Calculated properties

formula, space group, system, functional, remark, result, measured
Y3CuSnS7, P63, "+3% biaxial strain in the (0001) plane, other dimensions held", r²SCAN, without LO-TO splitting, highest optical phonon frequency at Γ 375 1/cm, -
CuAl4InO8, R3m, on the lattice of CuAl4GaO8, HSEsol, -, calculated smallest valence-to-conduction band gap at the same k-point 2.491 eV, -
epsilon-titanium monoxide, -, -1.6% biaxial strain in the (10-10) plane, r²SCAN, -, atomic volume 10 Å³ per atom, unstrained TiO (Fm-3m): volume 9.11 Å³/atom (diffraction)
Cs3KRb2Au3F3, Cm, -, PET-MAD-S 1.6 (machine-learned potential), -, lowest q = 0 optical phonon frequency ν_opt (minus sign if imaginary) 30.51 1/cm, -
RbCdP, P4/nmm, -, r2SCANh, -, calculated VBM–CBM gap 1.4 eV, -
KTaO3, Pm-3m, +2.4% shear strain between [001] and [110], r²SCAN, without LO-TO splitting, highest optical phonon frequency at Γ 542 1/cm, "unstrained KTaO3 (cubic perovskite, Pm-3m): highest zone-centre phonon 838 cm⁻¹ (295 K, infrared reflectance)"
InAlPAs, P-4m2, -, MGGAC, -, calculated smallest valence-to-conduction band gap at the same k-point 2.351 eV, -
paramontroseite VO2, Pnma, +2% biaxial strain in the (001) plane, r²SCAN, without LO-TO splitting, highest optical phonon frequency at Γ 603 1/cm, "unstrained VO2 (low-temperature phase, P21/c): highest zone-centre phonon 710 cm⁻¹ (infrared-active, E perpendicular to a_m, infrared spectroscopy)"
Ta2WSiC4, P3m1, -1.6% biaxial strain in the (0001) plane, LDA, -, N(E) within ~0.2 eV of E_F 0.497 states/eV per atom; E_strain 6.760 meV/atom; half-trace of the in-plane stress tensor (compression negative) -5.528 GPa, -
H2SeCl, P1, at 4 GPa, r2SCAN+D3(BJ), -, atomic volume 15 Å³ per atom, -
K2TlPO4, Imm2, -, GW (G₀W₀@r2SCAN), -, calculated smallest valence-to-conduction band gap at the same k-point 5.863 eV, -
MgHg2Cd2S5, Imm2, on the lattice of MgHg2Zn2S5, r²SCAN, without LO-TO splitting, highest optical phonon frequency at Γ 418 1/cm, -